Q: What does LAK give for GeP (P-3m1)?
A: The computed energy gap is 0.22 eV.
As measured, GeP (C2/m) has a band gap of 0.9 eV.

Q: What does EAM (force field) give for Co2PtNi (I4/mmm) (-3% (100) biaxial strain, out-of-plane dimension fixed) (remark: without LO-TO splitting)?
A: The highest Γ-point phonon frequency is 316 cm^-1.

Task: estimate the PBEsol+D3(BJ) result for Ba2MgAl2O6 (R-3m).
Answer: average high-frequency dielectric constant 3.822, zero-frequency electronic refractive index (directional average) 1.955 and extraordinary minus ordinary refractive index 0.022

Task: estimate the TM result for Zr3Ir2CuAl3 (P-62m).
Answer: formation enthalpy -0.72 eV/atom

Q: What does WC give for Hf2Zr2CN3 (Pmm2) (at the lattice parameters of Hf2Ti2CN3)?
A: The density of states N(E) averaged over approximately EF ± 0.2 eV is 0.270 states/eV per atom.

Task: estimate the PBE0 result for In3GaP3Sb (R3m) (-1.5% uniaxial strain along [1-100]).
Answer: computed Eg (direct) 1.303 eV, E(ε) − E(0) 1.813 meV/atom and σ (uniaxial, tension positive) -1.458 GPa

Task: estimate the DFT (r2SCAN) result for ilmenite-type ZnSiO3 (R-3).
Answer: mass density 5.241 g/cm3, average nearest-neighbor distance 1.811 Å, lattice parameter a 4.748 Å, lattice parameter c 13.77 Å and average Si-site bond length (6 nearest neighbors) 1.791 Å
As measured, it has a density of 5.253 g/cm³ (ilmenite, X-ray density, powder X-ray diffraction) and a = 4.746, c = 13.757 Å (ilmenite).

Task: estimate the hybrid DFT (HSE06) result for La4CuIn (P4/mmm) (remark: doubtful: it relaxed to a cell whose proportions differ from the given one's by over 8%).
Answer: formation enthalpy -0.23 eV/atom